[RS-DDH] zircon-type lutetium orthovanadate, point defect Br_{O}, substitution level 1/24: computed largest energy gap near the Fermi level = 3.447 eV, computed HOMO-LUMO energy gap ΔEHL = 3.447 eV, net spin magnetisation per cell = 1 μB, maximum local spin moment = 0.751 μB [experimental value: undoped LuVO4 (I41/amd): band gap = 3.8 eV (single crystal)]
[GAM] As1 K2 Li1 (Cmcm), neutral point defect V_{As}, periodic cell with 32 atoms: computed largest energy gap near the Fermi level = 0.416 eV, computed HOMO-LUMO energy gap ΔEHL = 0.000 eV
[HSE06 hybrid DFT] Al2 Ga1 P3 (P3m1), neutral point defect Al_{Ga} (site 1 of 2), periodic cell with 48 atoms: computed largest energy gap near the Fermi level = 2.389 eV, computed HOMO-LUMO energy gap ΔEHL = 2.389 eV
[HSE06 hybrid DFT] Cd8S7Se (P3m1), neutral S vacancy (site 5 of 7), 48-atom cell: computed largest energy gap near the Fermi level = 1.927 eV, computed HOMO-LUMO energy gap ΔEHL = 1.927 eV
[HSE06 hybrid DFT] magnesium orthosilicate (P-3m1), point defect Pt_{Mg} (site 2 of 2), with 6.25% platinum: computed largest energy gap near the Fermi level = 3.144 eV, computed HOMO-LUMO energy gap ΔEHL = 3.144 eV, net spin magnetisation per cell = 2 μB, maximum local spin moment = 1.340 μB [experimental value: undoped Mg2SiO4 (Pnma): optical gap = 8.4 eV (optical absorption and reflectivity)]
[HSE06 hybrid DFT] Sb2 Se2 Te1 (R-3m): computed largest energy gap near the Fermi level = 0.767 eV, computed HOMO-LUMO energy gap ΔEHL = 0.767 eV
[r2SCAN meta-GGA] Ge1 O4 Si1 (Pc), neutral point defect Si_{Ge}, periodic cell with 24 atoms: computed largest energy gap near the Fermi level = 5.334 eV, computed HOMO-LUMO energy gap ΔEHL = 5.334 eV
[PBE0] Pb4 S3 Te1 (Pm): computed largest energy gap near the Fermi level = 1.445 eV, computed HOMO-LUMO energy gap ΔEHL = 1.445 eV
[r²SCANh] strontium aluminum niobate (Fm-3m): computed largest energy gap near the Fermi level = 4.298 eV, computed HOMO-LUMO energy gap ΔEHL = 4.298 eV
[HSE06 hybrid DFT] Cd2 Hg1 S4 Zn1 (I-4): computed largest energy gap near the Fermi level = 1.846 eV, computed HOMO-LUMO energy gap ΔEHL = 1.846 eV
[r2SCAN meta-GGA] CuAu-ordered CuInS2 (P-4m2), Re substituting for In, 1 in 8: computed largest energy gap near the Fermi level = 0.283 eV, computed HOMO-LUMO energy gap ΔEHL = 0.056 eV [experimental value: undoped CuInS2 (chalcopyrite, I-42d): band gap = 1.54 eV]
[HSEsol] Ga4Al3P4As3 (Cm): computed largest energy gap near the Fermi level = 2.019 eV, computed HOMO-LUMO energy gap ΔEHL = 2.019 eV
[DFT-LDA] Au2 K1 Rb1 S2 (Amm2), point defect As_{S} (6-fold site), substitution level 1/8: computed largest energy gap near the Fermi level = 1.413 eV, computed HOMO-LUMO energy gap ΔEHL = 0.035 eV
[r2SCAN meta-GGA] LiOsCl6 (C2/m): computed largest energy gap near the Fermi level = 0.925 eV, computed HOMO-LUMO energy gap ΔEHL = 0.925 eV
[GW (G₀W₀@r²SCAN)] Hf1 O8 Ti3 (Cm), neutral point defect V_{O} (site 5 of 8), periodic cell with 36 atoms: computed largest energy gap near the Fermi level = 2.155 eV
[HSEsol] Ni3 Rb2 S4 (Fmmm), neutral point defect S_{Ni} (site 2 of 2), periodic cell with 36 atoms: computed largest energy gap near the Fermi level = 2.199 eV, computed HOMO-LUMO energy gap ΔEHL = 2.199 eV